| Formula | Space group | Case | experiment | Functional | Remark | Volume [A^3/atom] |
|---|---|---|---|---|---|---|
| C40 niobium disilicide | - | (0001) in-plane biaxial strain of -3.6% | unstrained NbSi2 (P6222): volume = 14.60 Å³/atom (diffraction) | DFT-PBEsol | - | 14 |
| Mn2ZnAl | P4/mmm | uniaxially strained by -1.6% along [001] | - | PET-OMat-S (machine-learned potential) | - | 13 |
| Cs2NaI3 | P-3m1 | - | - | PET-MAD-S 1.6 (machine-learned potential) | - | 48 |
| Te2MoO9 | Cmmm | at 5 GPa | - | MACE-MPA-0 (machine-learned potential) | - | 15 |
| AuCo3Sn4 | C2/m | - | - | PET-OMat-S (machine-learned potential) | - | 19 |
| ordered Si0.5Sn0.5 | Fmmm | - | - | AM05 | - | 29 |
| Cu2AgAl | Fm-3m | - | - | EAM (force field) | - | 14 |
| Pt3PdGeSi3 | Pm | (010) in-plane biaxial strain of +3% | - | PET-OMAD-S (machine-learned potential) | - | 15 |
| MgZnSn4O10 | Amm2 | +1% biaxial strain in the (001) plane | - | rigid-ion Morse (force field) | - | 13 |
| Al3Ga3N4As2 | P3m1 | (0001) in-plane biaxial strain of +2.4% | - | PET-OMat-S (machine-learned potential) | - | 15 |
| InGa2N2As | P3m1 | (11-20) in-plane biaxial strain of -1% | - | PET-MAD-S 1.6 (machine-learned potential) | - | 16 |
| pyrite palladium diselenide | - | - | PdSe2 (Pbca): volume = 21.20 Å³/atom (diffraction) | PET-OMAD-S (machine-learned potential) | - | 19 |
| rock-salt magnesium sulfide | - | uniaxially strained by -1.5% along [001] | unstrained MgS (Fm-3m): volume = 17.61 Å³/atom (diffraction) | SevenNet-l3i5 (machine-learned potential) | - | 18 |
| FeMnSSe | R3m | (10-10) in-plane biaxial strain of +1.2% | - | MACE-MPA-0 (machine-learned potential) | - | 18 |
| TiIrAl2 | I4/mmm | - | - | SevenNet-0 (machine-learned potential) | doubtful | 15 |
| ordered W0.5Mo0.5Se2 | P-6m2 | - | - | PBE+D3(BJ) | - | 20 |
| Ba2Zr2Ni3O8 | I4/mmm | - | - | PET-OMat-S (machine-learned potential) | - | 15 |
| GeSi3O8 | P321 | P321 order with 50% unlike pairs | - | SevenNet-0+D3(BJ) (machine-learned potential) | - | 16 |
| Sr2LaCo3O7 | P2 | - | - | PBE+U | - | 14 |
| InB2As3 | P-3m1 | - | - | PBE+D3(BJ) | - | 17 |
| baddeleyite-type NbNO | P21/c | +1.5% biaxial strain in the (001) plane | unstrained NbNO (P21/c): volume = 10.65 Å³/atom (diffraction) | DFT-PBEsol | - | 11 |
| GaAlO3 | Imma | - | - | SevenNet-0 (machine-learned potential) | - | 9 |
| Nb2VN3 | Cm | uniaxially strained by +1% along [001] | - | DFT-PBE | - | 10 |
| Zr2Ni | I4/mcm | - | volume = 18.32 Å³/atom (diffraction) | DFT-PBEsol | - | 18 |
| Ag2PdO2 | Immm | - | volume = 13.56 Å³/atom (diffraction) | PW91 | - | 14 |
| Cd2SnGeAs4 | Fmm2 | - | - | PET-OMat-S (machine-learned potential) | - | 28 |
| La2NiS4 | I4/mmm | uniaxially strained by -3% along [001] | - | MACE-MPA-0 (machine-learned potential) | - | 22 |
| ordered AlAs0.5P0.5 | R3m | (11-20) in-plane biaxial strain of +0.5% | - | DFT-PBE | - | 22 |
| ordered Ta0.4Nb0.6As | C2/m | pressurized to 9 GPa | - | DFT-PBEsol | - | 17 |
| Hf3Ti4N7 | R-3m | - | - | PET-MAD-S 1.6 (machine-learned potential) | - | 10 |
| Ga5N2As3 | C2 | -1% biaxial strain in the (100) plane | - | DFT-PBEsol | - | 17 |
| Ti3CoPd2Ge3 | Amm2 | - | - | DFT-PBE | - | 15 |